Calculated properties

Hf3TiRh2 (space group P4mm) by LAK => DOS within ~0.4 eV of EF 0.661 states/eV per atom
cubic FeGe (space group Pm-3m) by TPSS => DOS within ~0.4 eV of EF 0.495 states/eV per atom
orthorhombic Pt4RuFe (space group Cmmm) by BEEF-vdW => DOS within ~0.4 eV of EF 1.008 states/eV per atom, near-EF spin polarization 1.47 %, max. atomic spin moment ms 3.112 Bohr magnetons, RuPt2–FePt2 mixing energy (I4/mmm endmembers as reference) 5.871 meV atom⁻¹
Fe2CoNiPd4P4 (space group I-42m) by r2SCAN-L => DOS within ~0.4 eV of EF 0.425 states/eV per atom
tetragonal SnPb2SrO (space group P4/mmm) by HSE06 => DOS within ~0.4 eV of EF 0.212 states/eV per atom, Voigt–Reuss–Hill shear modulus 30.37 GPa, E_VRH 76.90 GPa, Γ-point frequency of the computational cell's topmost phonon branch 328.6 cm⁻¹, ν (Hill average) 0.266, longitudinal acoustic velocity (polycrystalline average) 3.397 km s⁻¹
AgNi2Ga (space group P4/mmm) by PBEsol => DOS within ~0.4 eV of EF 0.532 states/eV per atom, Γ-point frequency of the computational cell's topmost phonon branch 273.0 cm⁻¹
orthorhombic Au2Pd3Y (space group Cmmm) by PBEsol => DOS within ~0.4 eV of EF 0.529 states/eV per atom, Γ-point frequency of the computational cell's topmost phonon branch 275.5 cm⁻¹
tetragonal AuNb4 (space group I4/m) by r2SCAN+SOC => DOS within ~0.4 eV of EF 0.929 states/eV per atom
CrCuAl (space group P4/nmm) by BEEF-vdW => DOS within ~0.4 eV of EF 0.486 states/eV per atom
CuAgMnSbS4 (space group I-4) by rMS-RPBEl => DOS within ~0.4 eV of EF 0.307 states/eV per atom, near-EF spin polarization 35.37 %, max. atomic spin moment ms 4.176 Bohr magnetons
tetragonal Ga3Rh2Ru (space group P4/mmm) by optB88-vdW => DOS within ~0.4 eV of EF 0.381 states/eV per atom
spinel MgV2O4 (space group Fd-3m), +1.6% uniaxial strain along [001], other dimensions held by MS-B86bl (remark: not the ground state) => DOS within ~0.4 eV of EF 0.489 states/eV per atom, near-EF spin polarization 99.64 %, max. atomic spin moment ms 1.864 Bohr magnetons; vs experimental value: MgV2O4 (Fd-3m): ordered moment = 0.47 μB (for V, the component along c, at a low temperature, by neutron diffraction, on a single crystal)
hexagonal Ag6Mg4SrBa (space group P6/mmm), biaxial ε∥ = +3%, (10-10) plane by r2SCAN => DOS within ~0.4 eV of EF 0.446 states/eV per atom, average in-plane normal stress (+ tensile, − compressive) 2.550 GPa
orthorhombic In2Mg (space group Cmmm) by PBEsol => DOS within ~0.4 eV of EF 0.407 states/eV per atom, Γ-point frequency of the computational cell's topmost phonon branch 233.4 cm⁻¹, isotropically averaged Drude plasma energy 9.580 eV, ρ0λ averaged over transport directions 7.789 10⁻¹⁶ Ω m²
WS3 (space group P6/mmm) by r2SCAN+SOC => DOS within ~0.4 eV of EF 0.476 states/eV per atom
Mg2NiAl3 (space group P63/mmc) by HISS+SOC => DOS within ~0.4 eV of EF 0.251 states/eV per atom